Computed values

Task: estimate the MACE-MPA-0 (machine-learned potential) result for SnNi₂Ag (space group Fm3̄m).
Answer: bulk elastic modulus 132 GPa

Task: estimate the PBEsol result for Pb₃Ag (space group Pm3̄m).
Answer: bulk elastic modulus 55 GPa

Task: estimate the PBEsol result for B3 aluminum arsenide (under 8 GPa).
Answer: bulk elastic modulus 104 GPa
In the lab, AlAs (zincblende, F-43m) at ambient pressure shows a bulk modulus of 74 GPa.

Task: estimate the PBEsol result for B1 sodium fluoride.
Answer: bulk elastic modulus 50 GPa
Experimentally, it has a bulk modulus of 48.5 GPa.

Q: What does PET-OMAD-S (machine-learned potential) give for BeO (space group P42/mnm)?
A: The bulk elastic modulus is 199 GPa.
In experiments on BeO (P63mc), the bulk modulus is 220 GPa.

Q: What does PBEsol give for hcp yttrium?
A: The bulk elastic modulus is 42 GPa.
Experimentally, it has a bulk modulus of 41.2 GPa (CRC Handbook value).

Q: What does r2SCAN give for PtAg (space group P4/mmm)?
A: The bulk elastic modulus is 173 GPa.

Q: What does PBEsol give for Ru2AlSi (space group P4/mmm) (1 + 1 superlattice)?
A: The bulk elastic modulus is 249 GPa.

Q: What does LDA give for α-germanium?
A: The bulk elastic modulus is 72 GPa.
Measurements on Ge (Fd-3m) find a bulk modulus of 76 GPa (isotropic aggregate from single-crystal data).

Q: What does PBEsol give for antiperovskite AlSc₃C (space group Pm3̄m)?
A: The bulk elastic modulus is 106 GPa.

Q: What does PBE give for zincblende cadmium telluride (space group F4̄3m)?
A: The bulk elastic modulus is 36 GPa.
Experimentally, it has a bulk modulus of 42.1 GPa.

Task: estimate the PET-OMat-S (machine-learned potential) result for YSi₂ (yttrium disilicide) (space group P6/mmm).
Answer: bulk elastic modulus 78 GPa

Q: What does PET-OMAD-S (machine-learned potential) give for Zn₃BeS₄ (space group P4̄3m)?
A: The bulk elastic modulus is 80 GPa.

Q: What does PET-OMAD-S (machine-learned potential) give for diamond (carbon) (under 6 GPa)?
A: The bulk elastic modulus is 448 GPa.
Experiment gives C (cubic, Fd-3m) at ambient pressure a bulk modulus of 442 GPa (298 K).

Q: What does r2SCAN give for ordered Ta₀.₅Nb₀.₅C (space group P4̄m2)?
A: The bulk elastic modulus is 226 GPa.

Task: estimate the LDA result for zincblende beryllium selenide (space group F4̄3m) (under 4 GPa).
Answer: bulk elastic modulus 99 GPa
When BeSe (zincblende, F-43m) at ambient pressure is measured, the bulk modulus is 92 GPa.

Q: What does BLYP give for Ag (silver) (space group Fm3̄m)?
A: The bulk elastic modulus is 68 GPa.
In experiments on it, the bulk modulus is 105 GPa.

Q: What does PBEsol give for diamond cubic silicon (space group Fd3̄m)?
A: The bulk elastic modulus is 94 GPa.
Experiment gives it a bulk modulus of 98 GPa (isothermal).

Q: What does PBE give for rocksalt cesium fluoride (space group Fm3̄m)?
A: The bulk elastic modulus is 21 GPa.
Experiment gives it a bulk modulus of 23.89 GPa (NaCl structure, 298 K, from single-crystal elastic constants).

Task: estimate the PET-OMAD-S (machine-learned potential) result for Ca3NTl (space group Pm-3m).
Answer: bulk elastic modulus 52 GPa

Q: What does PBEsol give for RuC₂ (space group Pmmn)?
A: The bulk elastic modulus is 182 GPa.

Q: What does PBEsol give for HfTiCN (space group P3m1)?
A: The bulk elastic modulus is 258 GPa.

Task: estimate the EAM (force field) result for D022 titanium trialuminide (remark: doubtful: it relaxed to a cell whose proportions differ from the given one's by over 8%).
Answer: bulk elastic modulus 49 GPa
When it is measured, the bulk modulus is 97 GPa (ultrasonic pulse echo).

Task: estimate the PBEsol result for B2 nickel beryllide.
Answer: bulk elastic modulus 197 GPa

Q: What does PBEsol give for wurtzite BP (space group P63mc)?
A: The bulk elastic modulus is 170 GPa.
Experiment gives BP (F-43m) a bulk modulus of 172 GPa.

Q: What does PBEsol give for MoVNb (space group I4mm)?
A: The bulk elastic modulus is 215 GPa.
In experiments on MoVNb (alloy, Im-3m), the bulk modulus is 223.1 GPa (from elastic constants measured by in-situ neutron diffraction).

Task: estimate the PET-OMAD-S (machine-learned potential) result for half-Heusler yttrium platinum antimonide.
Answer: bulk elastic modulus 105 GPa

Q: What does PET-MAD-S 1.6 (machine-learned potential) give for B2 RuGa (space group Pm-3m)?
A: The bulk elastic modulus is 187 GPa.

Task: estimate the PBEsol result for T2-Al₂MgC₂ ((112̄0) in-plane biaxial strain of +1.6%).
Answer: bulk elastic modulus 125 GPa

Q: What does PBEsol give for alpha-LiAlO2 (space group R-3m)?
A: The bulk elastic modulus is 149 GPa.

Q: What does PBE give for face-centered cubic palladium?
A: The bulk elastic modulus is 168 GPa.
Measurements on it find a bulk modulus of 180.8 GPa (300 K).

Q: What does PBEsol give for Be (beryllium) (space group P6₃/mmc) (under 1.5 GPa)?
A: The bulk elastic modulus is 129 GPa.
In experiments on Be (P63/mmc) at ambient pressure, the bulk modulus is 115 GPa (polycrystal, grade I-701-H).